When ordered Hg0.5Cd0.5CO3 [No. 148] (with the lattice vectors of HgZnC2O6) is calculated with DFT-PBE, the calculated band gap is 1.98 eV.

We ran DFT-PBEsol on Os2RbO6 β-pyrochlore (with the lattice vectors of KOs2O6) and found that its calculated band gap is 0.00 eV. As measured, unstrained Os2RbO6 (Fd-3m) has a band gap of 0 eV (a metal, no gap).